orthorhombic molybdenum diphosphide (#36), +2% isotropic strain within the (100) plane by HSE06 => mean density of states in a window of roughly ±0.2 eV centred on E_F 0.104 states/eV per atom, E_strained − E_unstrained 15.26 meV atom⁻¹, average in-plane stress (σ_xx + σ_yy)/2 (tensile > 0) 8.341 GPa
monoclinic tungsten trifluoride (#12), ε_biax = +2.4% in the (001) plane, all other strains zero by rVV10 => E_strained − E_unstrained 13.11 meV atom⁻¹, average in-plane stress (σ_xx + σ_yy)/2 (tensile > 0) 6.738 GPa
monoclinic Ag2GeS3 (#9), +1% isotropic strain within the (010) plane by HSE06 => calculated lowest direct bandgap 1.528 eV, E_strained − E_unstrained 1.000 meV atom⁻¹, average in-plane stress (σ_xx + σ_yy)/2 (tensile > 0) 0.744 GPa [experimental value: unstrained Ag2GeS3 (Cmc21): smallest direct gap = 2.13 eV (powder, UV-vis diffuse reflectance)]
monoclinic Pb2CaSrTeSeS2 (#6) by PBEsol => mean atomic volume 28.1 Å^3/atom
LaNiCuGa (R3m) by MACE-MPA-0 (machine-learned potential) => bulk modulus K 73 GPa
tetragonal RuSi2 (#140) by TM => mean atomic volume 13.8 Å^3/atom
Zr2Mg (I4/mmm) by PBEsol => mean atomic volume 22.3 Å^3/atom
trigonal strontium disilicide (#164) by PBEsol+D3(BJ) (remark: doubtful: it includes the strain energy of another functional's geometry) => energy relative to the I41/amd phase 26.73 meV atom⁻¹
tetragonal B2CSe (#122), with the lattice vectors of B2CS by HSE06 => calculated lowest direct bandgap 1.514 eV
SnPtSe4 (Imma) by PET-OMAD-S (machine-learned potential) => formation energy from the elements -0.38 eV atom⁻¹
rocksalt scandium monoselenide (#225), -2% isotropic strain within the (001) plane by r2SCAN (remark: without LO-TO splitting) => highest phonon wavenumber at q = 0 (without LO–TO splitting) 270 cm^-1
rhombohedral AlGa2BP4 (#160) by AM05 => formation energy from the elements -0.26 eV atom⁻¹